Computed values

Calculations on AlCMnV (P3m1) (P3m1 chemical order, 33% hetero-pairs) with GGA-PBE yield a V/N of 11.6 Å^3/atom.
Calculations on magnesium iodide (MgI<sub>2</sub>) (R-3m) with PBE+D3(BJ) yield a V/N of 33.6 Å^3/atom. Experiment gives MgI2 (P-3m1) a volume of 34.18 Å³/atom (150 K, diffraction).
Calculations on silver nitrate (AgNO<sub>3</sub>) (R3c) with GGA-PBEsol yield a V/N of 12.7 Å^3/atom. In the lab, AgNO3 (Pbca) shows a volume of 12.97 Å³/atom (diffraction).
Calculations on O<sub>6</sub>SnSr<sub>2</sub>Ti (P4mm) with rigid-ion Morse (force field) (remark: doubtful) yield a V/N of 12.8 Å^3/atom.
With GGA-PBEsol, we obtain for HfN<sub>2</sub>Nb (P-6m2) a V/N of 10.9 Å^3/atom.
With GGA-PBEsol, we obtain for Na4LiBr5 (I4/mmm) a V/N of 25.1 Å^3/atom.
Calculations on AlGa<sub>3</sub>O<sub>6</sub> (Cm) with PET-OMAD-S+D3(BJ) (machine-learned potential) yield a V/N of 10.1 Å^3/atom.
With GGA-PBEsol, we obtain for B20 GeRu (P2<sub>1</sub>3) ((111) plane strained biaxially by +1%) a V/N of 14.3 Å^3/atom.
Calculations on Mg<sub>2</sub>SSe (Ima2) with GGA-PBE yield a V/N of 24.9 Å^3/atom.
Calculations on zinc-blende GaSb (F-43m) with RPBE yield a V/N of 31.6 Å^3/atom.
With PET-OMat-S+D3(BJ) (machine-learned potential), we obtain for HfMoO<sub>5</sub> (Pm) a V/N of 13.6 Å^3/atom.
Calculations on Co3Au2Ag3Sn4 (P2/m) with GGA-PBE yield a V/N of 17.6 Å^3/atom.
With PET-OMAD-S (machine-learned potential), we obtain for germanium nitride (Ge<sub>3</sub>N<sub>4</sub>) (I-43d) a V/N of 11.3 Å^3/atom.
Calculations on GeRu<sub>4</sub>Si<sub>3</sub> (R3) ((0001) plane strained biaxially by +1%) with PET-OMat-S (machine-learned potential) yield a V/N of 13.8 Å^3/atom.
With GGA-PBEsol, we obtain for C<sub>2</sub>TaTi (R-3m) a V/N of 10.5 Å^3/atom.
With SevenNet-l3i5 (machine-learned potential), we obtain for Hf8Al4CN3 (P-3m1) (+4.5% biaxial strain in the (0001) plane) a V/N of 17.1 Å^3/atom.
With GFN1-xTB (tight binding), we obtain for SSe<sub>3</sub>Zr<sub>2</sub> (P3m1) (remark: doubtful: it relaxed to a cell whose proportions differ from the given one's by over 8%) a V/N of 23.1 Å^3/atom.
Calculations on ReO3-type tungsten trioxide with GGA-PBE yield a V/N of 14.1 Å^3/atom. Measurements on WO3 (P21/c) find a volume of 13.22 Å³/atom (diffraction).
Calculations on AsCu<sub>3</sub>Se<sub>4</sub> (I-42m) (at a pressure of 1.5 GPa) with DFT-LDA yield a V/N of 20.0 Å^3/atom.
Calculations on Au<sub>2</sub>MgSe<sub>4</sub>Sn (C2/m) with GGA-PBEsol yield a V/N of 22.6 Å^3/atom.
Calculations on NbO<sub>4</sub>W (Cmmm) (uniaxially strained by -2.4% along [100]) with GGA-PBE yield a V/N of 11.5 Å^3/atom.
With GGA-PBEsol, we obtain for GeSi<sub>2</sub> (P-3m1) a V/N of 20.9 Å^3/atom.
Calculations on Mg<sub>4</sub>SeTe<sub>3</sub> (P3m1) with SevenNet-l3i5 (machine-learned potential) yield a V/N of 32.5 Å^3/atom.
Calculations on HfMgO<sub>12</sub>Sc<sub>6</sub> (C2) ((001) plane strained biaxially by -1%) with GGA-PBE yield a V/N of 14.1 Å^3/atom.
Calculations on BST50 (BaSrTi<sub>2</sub>O<sub>6</sub>) (P4/mmm) (uniaxially strained by +1% along [110]) with GGA-PBE yield a V/N of 12.7 Å^3/atom.
Calculations on HfSi<sub>8</sub>Ti<sub>2</sub>Zr (Amm2) ((001) plane strained biaxially by +2%) with r²SCAN yield a V/N of 15.7 Å^3/atom.
Calculations on CrMoN2 (P63/mmc) (P-3m1 order with 25% unlike pairs) with MACE-MPA-0 (machine-learned potential) yield a V/N of 9.2 Å^3/atom.
Calculations on rhombohedral indium oxide with DFT-LDA yield a V/N of 12.6 Å^3/atom. As measured, it has a volume of 12.61 Å³/atom (diffraction).
With GGA-PBEsol, we obtain for C<sub>5</sub>NbTa<sub>3</sub>Ti (R3m) (uniaxially strained by -1% along [0001]) a V/N of 10.7 Å^3/atom.
With GGA-PBEsol, we obtain for Hf<sub>3</sub>S<sub>8</sub>Zr (P-42m) a V/N of 19.8 Å^3/atom.
With vdW-DF-cx, we obtain for argutite (germanium dioxide) (at a pressure of 6 GPa) a V/N of 9.5 Å^3/atom. In experiments on GeO2 (P42/mnm) at ambient pressure, the volume is 9.21 Å³/atom (diffraction).
With r2SCAN+rVV10, we obtain for CdS<sub>2</sub>Zn (P3m1) a V/N of 22.1 Å^3/atom.